First-principles data

C40 TaSi2 in P6422, +1% uniaxial strain along [11-20] by mTASK → N(E) within ~0.2 eV of E_F 0.298 states/eV per atom
C2 Si2 U3 in I4/mmm, #139 by mBEEF → N(E) within ~0.2 eV of E_F 1.102 states/eV per atom, spin polarization near E_F 66.80 %, highest spin moment of any atom 2.051 μ_B
Co2 Fe1 Sn1 in P4/mmm, #123 by LDA (VWN) → N(E) within ~0.2 eV of E_F 1.056 states/eV per atom, Fermi-surface average of v_F 2.191 10⁵ m/s, spin polarization near E_F -63.35 %, highest spin moment of any atom 2.731 μ_B
Al1 Y2 Zn1 in P4/mmm, #123 by LDA → N(E) within ~0.2 eV of E_F 0.609 states/eV per atom, Fermi-surface average of v_F 3.251 10⁵ m/s
NiRh2Ti3 in P-3m1, on the lattice of NiRh2Al3 by PBEsol → N(E) within ~0.2 eV of E_F 1.088 states/eV per atom
As1 In1 P1 Sb1 in R3m, #160 by LDA+SOC → N(E) within ~0.2 eV of E_F 0.176 states/eV per atom, Fermi-surface average of v_F 3.862 10⁵ m/s
Co2 Ir1 Si4 W2 in P3m1, #156 by optB86b-vdW → N(E) within ~0.2 eV of E_F 0.596 states/eV per atom
Ge1 Pt1 Ti1 in P4/nmm, #129 by LDA (VWN) → N(E) within ~0.2 eV of E_F 0.306 states/eV per atom
MnFeGe in Pmmn, +2.4% biaxial strain in the (001) plane, other dimensions held by r²SCAN → N(E) within ~0.2 eV of E_F 0.535 states/eV per atom, spin polarization near E_F -33.39 %, highest spin moment of any atom 3.593 μ_B, orbital magnetic moment of the most magnetic element 0.017 μ_B, elastic strain energy 8.880 meV per atom, mean in-plane stress (negative in compression) 4.022 GPa
Co4 Mo1 Rh1 Ru1 Ta1 in Amm2, #38 by BLYP → N(E) within ~0.2 eV of E_F 0.826 states/eV per atom
Mn2 Si1 V1 in P4/mmm, #123, -1.5% biaxial strain parallel to (001) by PBEsol → N(E) within ~0.2 eV of E_F 0.865 states/eV per atom, Fermi-surface average of v_F 2.410 10⁵ m/s, spin polarization near E_F -38.55 %, highest spin moment of any atom 0.446 μ_B, MAE per atom (> 0 for easy axis) 0.012 meV per atom, uniaxial magnetocrystalline anisotropy constant K_u (positive for easy axis) 0.177 MJ/m³
Ir7 Ni2 in P-31m, #162, fixed Co7Ni2 cell by r²SCAN+rVV10 → N(E) within ~0.2 eV of E_F 0.777 states/eV per atom
Au5Cu3 in I4mm by LDA (VWN) → N(E) within ~0.2 eV of E_F 0.280 states/eV per atom
Mn2AlB2 MAB phase in Cmmm, #65 by WC → N(E) within ~0.2 eV of E_F 0.545 states/eV per atom, spin polarization near E_F 16.26 %, highest spin moment of any atom 0.325 μ_B [observed: ordered moment = 0.71 μB (for Mn, 1.6 K, neutron powder diffraction)]
Al1 Pd2 Y1 in P63/mmc, #194, +2% biaxial strain parallel to (0001) by PBEsol → N(E) within ~0.2 eV of E_F 0.557 states/eV per atom, mean in-plane stress (negative in compression) 3.955 GPa
Ba1 Hg2 P2 in P-3m1, #164, fixed RaHg2P2 cell by r²SCAN → N(E) within ~0.2 eV of E_F 0.051 states/eV per atom
Au2 Bi1 In1 in P4/mmm, #123 by PBEsol → N(E) within ~0.2 eV of E_F 0.425 states/eV per atom, Fermi-surface average of v_F 10.08 10⁵ m/s, elastic stiffness c11 88.65 GPa, elastic stiffness c12 97.61 GPa, elastic stiffness c13 42.55 GPa, elastic stiffness c33 155.2 GPa
Mn1 O6 Re1 Sr2 in Fm-3m, #225, 8 GPa by BEEF-vdW (remark: doubtful) → N(E) within ~0.2 eV of E_F 0.380 states/eV per atom, spin polarization near E_F -18.38 %, highest spin moment of any atom 2.978 μ_B
B2 Ta3 in P4/mbm, #127 by r²SCAN → N(E) within ~0.2 eV of E_F 0.249 states/eV per atom, VRH shear modulus G 200.6 GPa, Young's modulus (Voigt–Reuss–Hill average) 483.2 GPa, elastic stiffness c11 566.5 GPa, elastic stiffness c12 115.9 GPa, elastic stiffness c13 149.0 GPa
Al5 Cu2 Ir2 Ni1 in Cm, #8, -1.5% biaxial strain parallel to (010) by HSE06 → N(E) within ~0.2 eV of E_F 0.317 states/eV per atom
Co3 Fe4 Pt1 in I4/mmm, #139 by r²SCAN → N(E) within ~0.2 eV of E_F 0.534 states/eV per atom, spin polarization near E_F -53.56 %, highest spin moment of any atom 3.019 μ_B
Ni2 Se1 in Cmcm, #63 by optB88-vdW → N(E) within ~0.2 eV of E_F 1.110 states/eV per atom
In2 Pt5 Sc1 in I4/mmm, #139, +1.5% biaxial strain parallel to (001) by r²SCAN-L → N(E) within ~0.2 eV of E_F 0.271 states/eV per atom
RuPtAgAl in F-43m by r²SCAN (remark: doubtful: the average over energy may be far from the value at the Fermi level itself, and can even change the other way) → N(E) within ~0.2 eV of E_F 0.845 states/eV per atom
Ir1 V2 in Fd-3m, #227, fixed Cr2Ir cell by optB88-vdW → N(E) within ~0.2 eV of E_F 0.441 states/eV per atom
Au1 C2 Hg1 Ta4 in P-6m2, #187 by HSE06 → N(E) within ~0.2 eV of E_F 0.310 states/eV per atom
Ir1 Ti1 in P4/mmm, #123, -1.6% [110] uniaxial strain by HSEsol → N(E) within ~0.2 eV of E_F 0.582 states/eV per atom, Fermi-surface average of v_F 5.931 10⁵ m/s, elastic strain energy 2.486 meV per atom, longitudinal stress in uniaxial tension (+) or compression (−) -3.062 GPa
NbWRu2Rh2 in Imm2 by LDA → N(E) within ~0.2 eV of E_F 1.293 states/eV per atom
Hg1 In3 Sr1 in I4mm, #107, fixed SrCuIn3 cell by LDA → N(E) within ~0.2 eV of E_F 0.278 states/eV per atom
Pb1 Ti5 in Cmmm, #65, +1% biaxial strain parallel to (001) by PBEsol → N(E) within ~0.2 eV of E_F 1.244 states/eV per atom, elastic strain energy 0.962 meV per atom, mean in-plane stress (negative in compression) 1.058 GPa
YTaGe in P4/nmm by HSE06 (remark: doubtful: the average over energy may be far from the value at the Fermi level itself, and can even change the other way) → N(E) within ~0.2 eV of E_F 0.807 states/eV per atom
Nb1 Ni3 Te4 in P-43m, #215 by LDA → N(E) within ~0.2 eV of E_F 1.099 states/eV per atom